Simulation summary

We ran HSE06 on a thin film exposing the (010) face of CdAs (around 8 angstroms thick, outermost arsenic swapped out for bismuth) and found that its calculated minimum direct energy gap is 0.816 eV.
We ran PBE+D3(BJ) on Ga2AlSbAs2 (space group Imm2) and found that its calculated minimum direct energy gap is 0.167 eV.
In the lab, bulk InSe (rhombohedral, R3m) shows a smallest direct gap of 1.35 eV. When a two-dimensional structure of 3R-indium(II) selenide (number of layers: 1) is calculated with HSE06@PBE, the calculated minimum direct energy gap is 2.374 eV.
When the trigonal CdHgSe$_{2}$ (11-20) surface (space group P3m1) (8.8 Å thin film) is calculated with HSE06, the calculated minimum direct energy gap is 1.831 eV.
Experiment gives bulk ZnO (P63mc) a band gap of 3.2 eV (300 K). When the rock-salt zinc monoxide (001) surface (4.3 Å thin film) is calculated with PW91, the calculated minimum direct energy gap is 2.322 eV.
In the lab, bulk AlN (wurtzite, P63mc) shows a band gap of 6.2 eV (298 K). When the aluminium nitride (10-10) surface (10.8 Å thin film) is calculated with r2SCAN, the calculated minimum direct energy gap is 3.267 eV.
Experiment gives bulk SiO2 (P42/mnm) an optical gap of 8.75 eV (single crystal, 290 K, optical absorption threshold). We ran PBEsol on the (110) surface plane of orthorhombic tridymite (silicon(IV) oxide) (space group C222$_{1}$) (4.4 Å thin film) and found that its calculated minimum direct energy gap is 5.482 eV.
When a thin film exposing the (11-20) face of In$_{2}$GaAs$_{3}$ (slab thickness ca. 11 Å, Miller indices {110} in the underlying cubic lattice, Sb substitution at the outermost As positions) is calculated with PBE, the calculated minimum direct energy gap is 0.603 eV.
In experiments on Cd0.5Zn0.5S0.5Se0.5 (wurtzite, P63mc), the band gap is 2.45 eV (film, 300 K, optical transmission). We ran r2SCAN on the orthorhombic CdZnSSe (010) surface (space group Pmc2$_{1}$) (14.1 Å thin film) and found that its calculated minimum direct energy gap is 1.864 eV.
In the lab, ZnTe (P63mc) shows a band gap of 2.3 eV (nanostructure, micro-photoluminescence of single nanowires at room temperature). When the wurtzite zinc telluride (10-10) surface (space group P6$_{3}$mc) (15.1 Å thin film) is calculated with GLLB-SC, the calculated minimum direct energy gap is 2.405 eV.
We ran WC on the (11-20) surface of GaInAsSb (space group R3m) (6.6 Å film) and found that its calculated minimum direct energy gap is 0.457 eV.
We ran PBE0@PBE on the orthorhombic SrSbBr (100) surface (space group Fdd2) (3.7 Å thin film) (remark: doubtful: the cells may differ in a second way, such as a distortion that only some of them made, so their differences needn't come from the stated change) and found that its calculated minimum direct energy gap is 2.945 eV.
When a (11-20) film of GaP (about 8 Å thick, with N for the outermost P) is calculated with PBE, the calculated minimum direct energy gap is 0.834 eV.
We ran PW91 on the orthorhombic Al$_{3}$PAs$_{2}$ (010) surface (space group Imm2) (12.0 Å thin film) and found that its calculated minimum direct energy gap is 1.603 eV.
When the orthorhombic Hg$_{2}$MgSTe$_{2}$ (100) surface (space group Imm2) (6.7 Å thin film) is calculated with HSE06, the calculated minimum direct energy gap is 1.394 eV.
We ran r2SCAN on the (001) surface of Cs2Se (space group Pnma) (16.0 Å film) and found that its calculated minimum direct energy gap is 2.118 eV.
When the rhombohedral zinc silicon nitride (11-20) surface (space group R-3m) (8.5 Å thin film) is calculated with HSE06@PBE, the calculated minimum direct energy gap is 2.602 eV.
In experiments on bulk TlCl (Pm-3m), the smallest direct gap is 3.42 eV. When the cubic thallium monochloride (001) surface (space group Fm-3m) (16.3 Å thin film) is calculated with WC, the calculated minimum direct energy gap is 2.605 eV.
As measured, bulk AlAs (zincblende, F-43m) has a smallest direct gap of 3.02 eV (300 K, earlier measurement quoted from literature). When the aluminium arsenide (110) surface (10.0 Å thin film) is calculated with HSEsol, the calculated minimum direct energy gap is 1.917 eV.
We ran HSEsol on a two-dimensional structure of 2H-tungsten(IV) telluride (2 ML) and found that its calculated minimum direct energy gap is 1.533 eV.
In the lab, bulk CdZnSe2 (alloy, F-43m) shows a band gap of 2.1 eV (experimental value quoted from Adachi's 2009 compilation). When the (11-20) surface of CdZnSe2 (space group P3m1) (8.3 Å film) is calculated with HSE06@PBE, the calculated minimum direct energy gap is 2.601 eV.
When a two-dimensional structure of monoclinic TiSnS$_{4}$ (space group P2/m) (2 ML) is calculated with r2SCAN+rVV10, the calculated minimum direct energy gap is 0.980 eV.
We ran PW91 on monoclinic SnGeBi$_{4}$Te$_{8}$ (space group C2/m) and found that its calculated minimum direct energy gap is 0.465 eV.
We ran rVV10 on the (100) surface of Li2HfO3 (space group C2/m) (18.7 Å film) and found that its calculated minimum direct energy gap is 4.593 eV.